* AgAsSe [Pnma]: r²SCAN+rVV10 formation energy per atom -0.06 eV/atom
* TlCa₂V₃O₁₀ [P2₁/m]: HSE06 formation energy per atom -2.60 eV/atom
* SrIr3Ge3 [I4/mmm]: r2SCAN formation energy per atom -0.52 eV/atom
* NaScTiO4 [Pnma]: r2SCAN formation energy per atom -3.24 eV/atom
* Li₇Sr₈Mg₃Ga₈Al₁₄N₃₁ [P1]: r2SCAN formation energy per atom -1.10 eV/atom
* Ca₂HfN₂ [R3̄m]: r²SCAN+rVV10 formation energy per atom -1.42 eV/atom
* TiNb₃SiS₄ [I4/mcm]: r2SCAN formation energy per atom -1.08 eV/atom
* NaCu₃Re₄O₁₂ [Im3̄]: r2SCAN formation energy per atom -1.38 eV/atom
* AgCuHgGeS₄ [I4̄]: HSE06 formation energy per atom -0.36 eV/atom
* Ba5SrMg2Si4O16 [P2/c]: PBE0 formation energy per atom -3.06 eV/atom
* Bi2WO6 [P321]: r2SCAN formation energy per atom -1.78 eV/atom; vs measured: Bi2WO6 (Pca21): formation enthalpy = -1441 kJ/mol (oxide-melt solution calorimetry)
* SrRh6SbAs3 [P-6m2]: LDA formation energy per atom -0.62 eV/atom
* RbFeSe₂ [C2/c]: r²SCAN+rVV10 formation energy per atom -0.93 eV/atom
* Hf₆Ni₇Ga₁₆ [Fm3̄m]: r2SCAN formation energy per atom -0.49 eV/atom
* ferric oxide (Fe₂O₃) [Pbca]: r²SCAN+U formation energy per atom -1.67 eV/atom; vs measured: Fe2O3 (haematite, R-3c): formation enthalpy = -824.2 kJ/mol (298.15 K)
* MgHfS₂ [P6₃/mmc]: r2SCAN formation energy per atom -1.57 eV/atom
* Nb3MnSb2 [P21/m]: r2SCAN formation energy per atom -0.21 eV/atom
* Pb2Rh2O7 [Fd-3m]: SCAN formation energy per atom -1.10 eV/atom
* Ba₁₀CuB₅N₁₂ [P4/mmm]: r2SCAN formation energy per atom -1.06 eV/atom
* Li₂Ca₃Mg₂Al₂N₆ [P2₁/c]: r²SCAN+rVV10 formation energy per atom -1.19 eV/atom
* AgZnGaTe3 [C2221]: r²SCAN+rVV10 formation energy per atom -0.37 eV/atom
* BaSrC₃ [P2₁/m]: r²SCAN+rVV10 formation energy per atom -0.14 eV/atom
* Li₁₁AuZr₄Nb₄Te₈O₄₈ [P1]: r²SCANh formation energy per atom -2.08 eV/atom
* monoclinic Cu2GeS3 [Cc]: HSE06 formation energy per atom -0.43 eV/atom; vs measured: formation enthalpy = -213.7 kJ/mol (298 K, EMF)
* Pb₁₈Ti₅TeO₃₆ [Cm]: r²SCAN+rVV10 formation energy per atom -1.64 eV/atom
* Sc₅Si₃ [P6₃/mcm]: r2SCAN formation energy per atom -0.81 eV/atom; vs measured: formation enthalpy = -719.1 kJ/mol (solute-solvent drop calorimetry at 1473 K)
* Ti₂PbBi [C2]: r2SCAN formation energy per atom -0.07 eV/atom
* LuNiO3 [P21/c]: r²SCAN+U formation energy per atom -2.48 eV/atom
* Ba₈O(O₂)₇ [I4mm]: r2SCAN formation energy per atom -2.14 eV/atom
* Ta₁₉Nb₄Bi₂ [P4/mmm]: r2SCAN formation energy per atom 0.00 eV/atom
* Zn₅Se₄F₂ [I4₁/amd]: r²SCAN+rVV10 formation energy per atom -1.29 eV/atom
* sodium bismuth sulfide (NaBiS₂) [R3̄m]: r²SCAN+rVV10 formation energy per atom -0.89 eV/atom